Simulation summary

We ran PBEsol+DMFT on the point defect V_O (q = 0) (4-fold site) in rhombohedral Ba1 Mn1 O8 S2 (R3̄, No. 148) (36-site supercell) and found that its max. long-lived d moment (PM state) is 4.881 μ_B and its largest instantaneous d-shell moment m_inst is 4.893 μ_B.
We ran r²SCAN on a (101̄1)-oriented hexagonal zirconium(II) oxide surface (10.4-Å-thick slab) and found that its E_surf is 1.7 J/m^2.
When tetragonal Cu4 La1 O8 Y1 (I4̄, No. 82) is calculated with MACE-MPA-0 (machine-learned potential), the volume per atom is 12 Å^3/atom.
When monoclinic Al2 Co1 Cu3 (C2/m, No. 12) is calculated with PBEsol, the cell parameter a is 4.572 Å, the lattice constant b is 2.641 Å, the length of lattice vector c is 12.33 Å, the ρ is 6.771 g/cm3, the average distance from each atom to its closest neighbor is 2.545 Å and the average distance from Co to its 12 nearest neighbors is 2.577 Å.
We ran OFR2 on Sn substituting for Nb in Cs2AgNbSe4 (Fddd) (1 in 4) and found that its net spin magnetisation per cell is 1.007 μ_B and its largest atomic spin magnetic moment is 0.080 μ_B.
We ran r²SCAN on orthorhombic Cd1 K1 Rb1 S4 Si1 (I222, No. 23) and found that its volume per atom is 25 Å^3/atom.
We ran r²SCAN on the point defect Ti_W (site 1 of 2) in trigonal Mo2 P7 Ta3 W2 (P3m1, No. 156) (1/6 substitution) and found that its density of electronic states g(E) within roughly 0.4 eV on either side of the Fermi level is 0.352 states/eV per atom.
When the point defect Ru_Pd (q = 0) in orthorhombic Al1 Ga1 Pd1 Ru1 (Pmmm, No. 47) (32-site supercell) is calculated with r²SCAN, the density of electronic states g(E) within roughly 0.4 eV on either side of the Fermi level is 0.206 states/eV per atom.
When a neutral Y interstitial in Y4SnBi2 (I-42d) (28-atom cell) is calculated with r²SCAN, the density of electronic states g(E) within roughly 0.4 eV on either side of the Fermi level is 0.825 states/eV per atom.
We ran PBEsol+DMFT on the point defect Sn_Si in β-moly disilicide (P6₂22, No. 180) (Sn doping level: 16.7%) and found that its max. long-lived d moment (PM state) is 0.059 μ_B and its largest instantaneous d-shell moment m_inst is 1.694 μ_B.
When the point defect V_Ta (q = 0) in tetragonal Si2 Ta2 W1 (P4/mbm, No. 127) (30-site supercell) is calculated with PBEsol, the density of electronic states g(E) within roughly 0.4 eV on either side of the Fermi level is 0.500 states/eV per atom.
When tetragonal Sb1 Sc4 Te3 (I4/mmm, No. 139) is calculated with PBEsol, the ΔH_f is -1.1 eV/atom.
When a (100)-oriented monoclinic Al2 As5 Ga1 In2 surface (C2, No. 5) (9.2-Å-thick slab) is calculated with SevenNet-0 (machine-learned potential), the E_surf is 0.6 J/m^2.
We ran WC on rhombohedral Al1 Ca4 Sc4 Zn15 (R3m, No. 160) (remark: doubtful: the average over energy may be far from the value at the Fermi level itself, and can even change the other way) and found that its density of electronic states g(E) within roughly 0.4 eV on either side of the Fermi level is 0.580 states/eV per atom.
We ran PBEsol on triclinic Al2 O3 S3 Si2 (P1, No. 1) (remark: doubtful: the cell and its end members may not have kept one structure) and found that its E_mix (ref. AlSiO₃ and AlSiS₃, both P3̄1m) is 98.65 meV per atom.
We ran r²SCAN on a (100)-oriented tetragonal Li3 O4 U1 surface (I4/mmm, No. 139) (6.7-Å-thick slab) (remark: doubtful) and found that its calculated bandgap is 0.0 eV.
As measured, undoped Cu2 Hg1 S4 Sn1 (I-42m) has an optical gap of 0.9 eV (at an unstated temperature). When the point defect Mg_Hg in tetragonal Cu2 Hg1 S4 Sn1 (I4̄2m, No. 121) (1/4 substitution) is calculated with HISS, the calculated largest energy gap near the Fermi level is 1.565 eV and the calculated E_gap (HOMO-LUMO) is 1.565 eV.
We ran MS1 on the (010) surface of Ni3Si4 (C2/m) (3.6 Å film) and found that its calculated bandgap is 0.0 eV.
When rhombohedral Al3 Co1 Cu1 (R3m, No. 160) is calculated with EAM (force field), the bulk modulus K is 85 GPa.
We ran WC on the point defect Co_Cu (site 2 of 2) in monoclinic Cu2 Ni1 O4 Sn1 (P2/m, No. 10) (Co doping level: 25%) and found that its net spin magnetisation per cell is 6.015 μ_B and its largest atomic spin magnetic moment is 2.013 μ_B.
When rhombohedral Ag1 Ir1 O6 Pt2 (R3, No. 146) is calculated with HSE06, the volume per atom is 11 Å^3/atom.
When the point defect Ag_Ni in B2 nickel monoaluminide (Pm3̄m, No. 221) (1/16 substitution) is calculated with PBEsol, the substitution energy is 1.6 eV.
We ran PBEsol on rhombohedral Ag1 Mg4 Pd1 Pt2 (R3̄m, No. 166) and found that its ΔH_f is -0.7 eV/atom.
We ran r²SCAN+SOC on Mg substituting for Ag in AgGa6Sn (P4/mmm) (1 in 4) and found that its density of electronic states g(E) within roughly 0.4 eV on either side of the Fermi level is 0.344 states/eV per atom.